compound, symmetry, system, method, remark, result, measured
B2 CoFe, -, at 15 GPa, DFT-PBE, -, calculated bandgap energy 0.00 eV, "CoFe (phase not stated) at ambient pressure: band gap = 0 eV (metallic, no gap)"
cubic strontium hafnium tin oxide Sr2HfSnO6, Fm-3m, at 6 GPa, DFT-PBE, -, CBM effective mass 0.35 m_0, -
cubic NaAg2 intermetallic, Fd-3m, -, DFT-PBE, without LO-TO splitting, highest optical phonon frequency at Γ 200 cm-1, -
ZrSSe, -, two-dimensional crystal, PET-OMat-S (machine-learned potential), -, mean in-plane stiffness (2D Young's modulus) 64.28 N/m, -
orthorhombic Ag3Cu2NiSn2 intermetallic, Pmm2, -, PET-OMat-S (machine-learned potential), -, formation energy 0.04 eV per atom, -
tetragonal Pt6AgIn intermetallic, P4/mmm, -, DFT-r2SCAN, -, average volume per atom 16.0 A^3/atom, -
L12 ScAl3, -, +0.75% biaxial strain in the (001) plane, DFT-PBE, -, density 2.987 g/cm^3; average nearest-neighbor distance 2.909 Å; shortest Sc–neighbor distance in the first coordination shell 2.909 Å; longest Sc bond length in the first coordination shell 2.925 Å; out-of-plane strain normal to (001) -0.371 %, unstrained ScAl3 (Pm-3m): density = 3.032 g/cm³ (X-ray density)
cubic potassium niobium chloride KNbCl6, F-43m, -, optB88-vdW, -, bulk modulus K 15 GPa, -
fluorite-type PtIn2, -, -2% biaxial strain in the (001) plane, DFT-r2SCAN, -, average volume per atom 21.6 A^3/atom, unstrained PtIn2 (Fm-3m): volume = 21.48 Å³/atom (diffraction)
trigonal GeSn2C3, P3m1, -, MACE-MPA-0 (machine-learned potential), doubtful: it includes the strain energy of another functional's geometry, formation energy 0.86 eV per atom, -
tetragonal lutetium cadmium aluminum carbide LuCdAlC2, P-4m2, -, optB88-vdW, doubtful: it includes the strain energy of another functional's geometry, formation energy 0.42 eV per atom, -
monoclinic Li2CO3, C2/m, -, DFT-PBE, -, average volume per atom 9.4 A^3/atom, Li2CO3 (C2/c): volume = 9.74 Å³/atom (diffraction)